## monoclinic TiSi2O6 [C2, No. 5], (001) plane strained biaxially by +1.6%
DFT (PBE) results
calculated energy band gap: 4.25 eV

## tetragonal Fe3Ni5Zn2 [P4/mmm, No. 123], (001) plane strained biaxially by +1.5%
DFT (PBE) results
net spin moment: 1.02 Bohr magnetons per atom

## orthorhombic TaTiN2 [Imm2, No. 44]
WC results
near-Fermi-level density of states (DOS, window half-width ≈ 0.2 eV): 0.668 states/eV per atom
average electron speed at the Fermi level: 2.464 10⁵ m/s

## Au, -0.8% axial strain in the [001] direction
r2SCAN+D3(BJ) results
V/N: 17.5 Å³/atom
observed: unstrained Au (Fm-3m): volume = 16.88 Å³/atom (293 K, diffraction)

## monoclinic CoNiSi4 [C2/m, No. 12], (001) plane strained biaxially by -1.6%
DFT-LDA results
near-Fermi-level density of states (DOS, window half-width ≈ 0.4 eV): 0.180 states/eV per atom

## rhombohedral ScSbCo2O6 [R3, No. 146]
PBE+U results
cell parameter a: 5.276 Å
lattice parameter c: 14.20 Å

## Ge3Si5 [Cmm2]
CHGNet 0.3.0 (machine-learned potential) results
remark: without LO-TO splitting
highest optical phonon frequency at Γ: 377 cm⁻¹

## SbIn [C2/m]
revPBE results
near-Fermi-level density of states (DOS, window half-width ≈ 0.2 eV): 0.571 states/eV per atom
average electron speed at the Fermi level: 10.43 10⁵ m/s

## monoclinic LuTiSi2O7 [C2/c, No. 15]
mBJ results
maximum local spin moment: 0.888 Bohr magnetons

## trigonal CdZn3S2Se2 [P3m1, No. 156], under an applied pressure of 8 GPa
HSE06+D3(BJ)-ATM results
calculated minimum vertical band gap: 1.986 eV

## rhombohedral LuBiAl2O6 [R3, No. 146]
DFT (PBEsol) results
effective mass of electrons: 0.43 mₑ

## cubic Ba2ZrTiO6 [Fm-3m, No. 225]
HSEsol results
calculated energy band gap: 3.66 eV
observed: Ba2ZrTiO6 (alloy, Pm-3m): band gap = 3.3 eV (diffuse reflectance)